Simulation summary

Formula, Space group, Method, Remark, Calculated VBM–CBM gap [eV], experiment
orthorhombic NbNiGe, Pnma, r2SCAN, -, 0.0, -
cubic sodium thiophosphate (Na₃PS₄), I4̄3m, HSE06, -, 3.3, "Na3PS4 (P-421c): band gap 4.05 eV (powder, UV-vis diffuse reflectance)"
monoclinic CdAu₂SiSeS₃, Cm, GW (G0W0@r2SCAN), -, 1.8, -
cubic Sc₃Pd₄Sn, Im3̄m, r2SCAN, -, 0.0, -
wurtzite manganese(II) oxide, -, r2SCAN, -, 0.7, "MnO (manganosite, Fm-3m): band gap 3.6 eV"
rhombohedral GaAlO₂, R3̄m, HSE06, -, 0.0, -
AgIn3Sb2Te2, P-4m2, HSE06, -, 0.4, -
W2TeS3, P3m1, HSE06, -, 0.8, -
tetragonal MnCoAl₂, P4/mmm, r2SCAN, -, 0.0, -
face-centered cubic cobalt, -, r2SCAN, -, 0.0, "band gap 0 eV (A1, metallic, no gap)"
orthorhombic pyrophosphoryl fluoride (P₂O₃F₄), Pcca, GW (G0W0@r2SCAN), -, 10.7, -
diaspore (AlO(OH)), Pnma, HSE06, -, 7.6, -
orthorhombic tungsten pentoxide (W₂O₅), Cmmm, HSE06, -, 0.0, -
monoclinic AuGaSe₂, Cc, HSE06, -, 1.8, -
orthorhombic Sc₆Au₅Cd, Cmmm, r2SCAN, -, 0.0, -
orthorhombic TiRhAs, Pnma, r2SCAN, -, 0.0, -
orthorhombic Ti₃WMo₂B₄, Amm2, r2SCAN, -, 0.0, -
monoclinic Zn₂Sn₂SbAs₃, C2, HSE06 with spin-orbit coupling, -, 0.4, -
Ag2InGaTe2Se2, C2, r2SCAN, -, 0.6, -
MnGa, I41/amd, PBEsol, -, 0.0, -
C3N3F3, C2/c, GW (G0W0@r2SCAN), -, 8.9, -
Ba2ZnAs2, Ibam, HSE06, -, 1.2, -
K-phase YSiO₂N, C2/c, HSE06, -, 5.8, -
BaS2, C2/c, HSE06, -, 2.7, "BaS2 (C2/c): band gap 2.72 eV (nanostructure, diffuse reflectance)"
rhombohedral Bi₂Ge₃Se₆, R3̄m, HSE06, -, 0.7, -
monoclinic Na₂B₂Se₇, C2/c, HSE06, -, 2.5, -
orthorhombic yttrium orthoferrite, -, r2SCAN, -, 1.7, "band gap 2.58 eV (indirect, n-type)"
tetragonal titanium oxyfluoride (TiOF₂), P4/mmm, TASK, -, 3.1, "TiOF2 (cubic, Pm-3m): band gap 2.97 eV (powder, UV-Vis diffuse reflectance)"
orthorhombic Cs₂HfS₃, Cmcm, r2SCAN, -, 2.4, -
hexagonal Ti₆SiN₄, P6₃/mmc, r2SCAN, -, 0.0, -
LiSiBO4, I-4, HSE06, -, 8.6, -
hexagonal TmPt₂B, P6₂22, r2SCAN, 4f levels left out, 0.0, -